Computed values

## AuAg5Zn6(100) surface (C2/m, monoclinic), 13.5 Å slab
PBEsol results
remark: doubtful: the k-mesh, or the interpolation on it, may be too coarse
workfunction: 4.8 eV

## RbInPo(110) surface (Cmcm, orthorhombic), 8.9 Å slab
LDA results
E_surf: 0.4 J m-2

## TaSiP(100) surface (P4/nmm, tetragonal), 5.1 Å slab
r2SCAN results
workfunction: 4.8 eV

## Rb3K5Pd4S4Se4 (P1, triclinic)
MACE-MPA-0+D3(BJ) (machine-learned potential) results
compression modulus: 31 GPa

## Ca2Au3InGa4 (P-4m2, tetragonal), neutral calcium interstitial, simulation box of 30 atoms
r2SCAN results
maximum displacement of a host atom from its unrelaxed position: 2.305 Å

## InRhF6 (R-3, rhombohedral), nickel at the rhodium position, 1/4 substitution
DD-RSH-CAM results
calculated energy of the lowest unoccupied state relative to the highest occupied state: 4.571 eV
maximum atom-resolved spin moment: 2.570 Bohr magnetons

## Li4ZnN2(11-20) surface (R-3m, rhombohedral), 7.2 Å slab
mBEEF results
ionisation energy: 4.1 eV

## Sc2Se(10-11) surface (P63/mmc, hexagonal), 8.9 Å slab
r²SCAN+SOC results
remark: doubtful: it includes the strain energy of another functional's geometry
E_surf: 1.0 J m-2

## Cd3Zn2Se3Te2 (Cm)
HSE06 results
lattice parameter along the a axis: 22.60 Å
b: 4.330 Å
cell parameter along the c axis: 6.116 Å
ρ: 5.526 g cm⁻³
average nearest-neighbor distance: 2.583 Å
conventional-cell β: 105.4 °

## V3AgS6(11-20) surface (R-3, rhombohedral), 5.5 Å slab
HSE06 results
remark: doubtful
calculated E_gap: 0.4 eV

## InPbClI2 (Cmcm, orthorhombic), free-standing 2D crystal, 3 monolayers
N12-SX results
calculated minimum vertical band gap: 3.077 eV

## InAl3As3Sb (R3m), (11-20) surface, 4.2 Å film
PBEsol results
E_surf: 0.5 J m-2

## TaSn2S2Se4 (P3m1), Cl substituting for S (next to 3 Ta), 1 in 8
rev-vdW-DF2 results
energy of substitution: -0.6 eV

## 1T-VSe2 (P-3m1, trigonal), zirconium at the vanadium position, 1/9 substitution
LAK results
remark: not the ground state; doubtful: it includes the strain energy of another functional's geometry
energy of substitution: 0.3 eV

## Ta2Nb2Ru(101) surface (I4/mmm, tetragonal), 9.4 Å slab
LDA results
workfunction: 3.7 eV

## Sc4Al3N7 (C2/m, monoclinic), neutral missing aluminum atom (site 2 of 2), simulation box of 42 atoms
r2SCAN results
remark: doubtful: the moment doesn't fit the electron count, so bands are partly filled on this k-mesh
calculated widest band gap in the vicinity of the Fermi level: 1.261 eV
calculated energy of the lowest unoccupied state relative to the highest occupied state: 0.000 eV

## HfZrPd4In2 (P-6m2)
PBEsol results
volume per atom: 18 Å³/atom

## orthorhombic MgSiN2, fluorine at the nitrogen position (site 2 of 2), 1/16 substitution
mBJ results
calculated widest band gap in the vicinity of the Fermi level: 4.217 eV
calculated energy of the lowest unoccupied state relative to the highest occupied state: 4.217 eV
experiment: undoped MgSiN2 (Pna21): band gap 5.6 eV (X-ray emission and absorption)

## Ba2AgCu(010) surface (P21/m, monoclinic), 9.3 Å slab
r²SCAN+rVV10 results
density of states within about 0.2 eV of the Fermi energy: 0.768 states/eV per atom

## TiMo3Ga2C2 (P3m1, trigonal)
PET-MAD-S 1.6 (machine-learned potential) results
compression modulus: 160 GPa

## Nb2FeRh9 (P4/mmm, tetragonal), manganese at the iron position, 1/4 substitution
PBEsol results
density of states within about 0.4 eV of the Fermi energy: 0.798 states/eV per atom
spin polarisation in the vicinity of the Fermi level: 12.23 %
total magnetic moment per cell: 13.39 Bohr magnetons
maximum atom-resolved spin moment: 3.207 Bohr magnetons

## Mg7Sb (P-6m2, hexagonal), indium at the magnesium position (site 2 of 3), 1/42 substitution
optB88-vdW results
remark: doubtful: it includes the strain energy of another functional's geometry
energy of substitution: -0.3 eV

## B2 NiAl (Pm-3m), Ir substituting for Al, 1 in 16
PBEsol results
density of states within about 0.4 eV of the Fermi energy: 0.448 states/eV per atom

## HfTa2Si2 (P4/mbm, tetragonal), neutral missing tantalum atom, simulation box of 30 atoms
r2SCAN results
mean outward NN displacement Δr around the defect: -0.091 Å
maximum displacement of a host atom from its unrelaxed position: 0.130 Å

## AgSn2Bi(001) surface (Cmcm, orthorhombic), 12.8 Å slab
HSE06 results
remark: doubtful
density of states within about 0.2 eV of the Fermi energy: 0.461 states/eV per atom

## In3Ga2PSb4(100) surface (Imm2, orthorhombic), 4.4 Å slab
r2SCAN results
ionisation energy: 4.9 eV

## Ti5WRu6 (Immm, orthorhombic)
PET-OMat-S (machine-learned potential) results
G_VRH: 98.93 GPa
Young's modulus E in the Hill approximation: 257.8 GPa
isotropic Poisson ratio (VRH): 0.303
aggregate compressional wave velocity VP: 6.006 km s⁻¹
polycrystalline transverse sound velocity: 3.194 km s⁻¹
elastic-constant Debye temperature TD: 433.8 K

## Sr4CaCdP2Bi2 (P4/mmm, tetragonal)
SevenNet-l3i5 (machine-learned potential) results
elastic tensor component C44: 15.06 GPa
highest Γ-point phonon frequency of the simulation cell: 393.1 cm-1
isotropic Poisson ratio (VRH): 0.294
aggregate compressional wave velocity VP: 3.896 km s⁻¹
polycrystalline transverse sound velocity: 2.105 km s⁻¹
elastic-constant Debye temperature TD: 213.9 K

## Ga4N3As (Pm, monoclinic), neutral missing nitrogen atom (site 4 of 6), 32 atoms per supercell, pure elements as reference
PBEsol results
formation energy: 2.8 eV

## VMo2(001) surface (Cmcm, orthorhombic), 13.0 Å slab
GAM results
workfunction: 4.4 eV

## BiS2 (C2/m, monoclinic), lead at the bismuth position (site 1 of 2), 1/12 substitution
HSE06+D3(BJ) results
calculated widest band gap in the vicinity of the Fermi level: 1.541 eV
calculated energy of the lowest unoccupied state relative to the highest occupied state: 0.000 eV
experiment: BiS2 (monoclinic high-pressure phase, C2/m): band gap 1.1 eV (powder, UV-Vis-NIR spectroscopy)

## Ti3AlC (R-3m), Cd substituting for Al, 1 in 7
r2SCAN results
energy of substitution: 0.6 eV